DFT results

Within r2SCAN meta-GGA, MoSi2-type Au2Al (I4/mmm) is found to have a shear modulus of 30 GPa and a Young's modulus of 85 GPa.
Within r2SCAN meta-GGA, FeIr₃ (Cmmm) is found to have a net moment of 0.00 μB/atom.
Co2B (I4/mcm) was studied in DFT (PBE), where its largest atomic moment equals 1.08 μB, its magnetisation equals 0.92 T, its size of the spin polarisation at Fermi level equals 47 % and its lead of parallel spins over the best other order equals 14 meV per magnetic atom. Measurements on Co2B (I4/mcm) find an ordered moment of 0.764 μB (for Co, saturation magnetization) and a saturation moment per atom of 0.507 μB (printed per 3d atom).
Within r2SCAN meta-GGA, Mn2FeS3 (P6322) is found to have a volume of 16.5 Å³/atom.
Within r2SCAN meta-GGA, europium(II) sulfate (EuSO₄) (I4₁/a) is found to have a net moment of 1.17 μB/atom.
Ni₃Co₃O₈ (Pmm2) was studied in r2SCAN+U, where its volume equals 10.2 Å³/atom.
BaCuSb (P6₃/mmc) was studied in HSE06 hybrid DFT, where its volume equals 29.4 Å³/atom.
Within HSE06 hybrid DFT, Ca2C3 (C2/m) is found to have a theoretical least direct gap of 2.00 eV.
Within DD-r2SCANH, K₂(ClO₂)(ClO₄) (P2₁/m) is found to have an excess of the least direct gap over the band gap by DD-r2SCANH of 0.00 eV.
Within r2SCAN+U, RbNiPdF5 (Amm2) is found to have a density of 5.09 g/cm³ and an energy above competing phases of 72 meV/atom.
Within r2SCAN meta-GGA, Ba₃ZnON₂ (P4/mmm) is found to have a net moment of 0.00 μB/atom.
Within r2SCAN+U, Li3V2O5 (C2/m) is found to have a theoretical least direct gap of 0.92 eV.
Within r2SCAN meta-GGA, CdMnS₂ (R3m) is found to have a largest atomic moment of 4.20 μB, a magnetisation of 0.00 T and a lead of parallel spins over the best other order of -82 meV per magnetic atom.
KMnO4 (I41/a) was studied in r2SCAN meta-GGA, where its density equals 2.77 g/cm³ and its cohesive energy equals 4.13 eV/atom. Experimentally, KMnO4 (Pnma) has a density of 2.703 g/cm³ (293 K) and a cohesive energy of 2203.8 kJ/mol (298 K).
Zr2Rh (Fd-3m) was studied in r2SCAN meta-GGA, where its net moment equals 0.00 μB/atom.
Within r2SCAN meta-GGA, BaCd₂Bi₂ (I4/mmm) is found to have a bulk modulus of 36 GPa.